With PBEsol+D3(BJ), we obtain for Sb substituting for Se (site 1 of 2) in Ga4TeSe2S (space group P3m1) (1 in 8) (remark: doubtful) a total magnetic moment per cell of 0.075 μ_B and a maximum local spin moment of 0.014 μ_B.
With DFT-PBE, we obtain for a (100) slab of GaAl2As3 (space group Imm2, No. 44) (8.1-Å-thick slab) a VBM depth below vacuum of 5.24 eV.
Experiment gives ScPO4 (I41/amd) an optical gap of 7.0 eV (single crystal, excitonic). With TASK, we obtain for zircon-type ScPO4 (space group I41/amd) a calculated band gap of 5.89 eV.
Calculations on an isolated sheet of ordered WS0.5Se1.5 (space group P2_1/m, No. 11) (number of layers: 1) with PBE+D3(BJ) yield a cleavage energy Ecl of 0.57 J m-2.
With HSE06@PBE, we obtain for a (11-20) slab of CuPt-ordered Al0.5Ga0.5As (space group R3m, No. 160) (12.2-Å-thick slab) a CBM depth below vacuum of 3.87 eV.
Calculations on Ta2GaC MAX phase (space group P63/mmc) with LAK yield a mean density of states in a window of roughly ±0.4 eV centred on EF of 0.313 states/eV per atom.
As measured, bulk ZnSiAs2 (I-42d) has a smallest direct gap of 2.12 eV (300 K, reflectance spectra). Calculations on a (110) slab of chalcopyrite zinc silicon arsenide (7.9-Å-thick slab) with DFT-PBEsol yield a calculated Eg (direct) of 0.842 eV.
With DFT-r2SCAN, we obtain for ordered Zr0.5Ti0.5Si (space group Pmn2_1, No. 31) a mean density of states in a window of roughly ±0.2 eV centred on EF of 0.276 states/eV per atom.
Calculations on substitutional Bi on the Sn site (Bi_{Sn}) in ordered Sn0.5Ge0.5Se0.5Te0.5 (space group Pmn2_1, No. 31) ((010) biaxial strain ε∥ = -3% (ordered-cell indexing), 25% Bi) with rev-vdW-DF2 (remark: doubtful) yield a lattice constant b of 11.90 angstrom.
Experiment gives bulk SnS2 (CdI2 type, P-3m1) a smallest direct gap of 2.88 eV (single crystal, forbidden direct transitions, optical absorption). Calculations on a (001) slab of SnS2 (tin disulfide) (space group Fd-3m, No. 227) (7.9-Å-thick slab) with HSE06@PBE yield a calculated Eg (direct) of 1.933 eV.
With DFT-r2SCAN, we obtain for LiZnPTe3Se (space group P1, No. 1) (remark: doubtful: the cells may differ in a second way, such as a distortion that only some of them made, so their differences needn't come from the stated change) an effective mass of electrons of 0.81 m₀.
With AM05, we obtain for the (100) surface of SrCu2O3 (space group Pmmn) (3.9 Å film) a calculated band gap of 0.00 eV.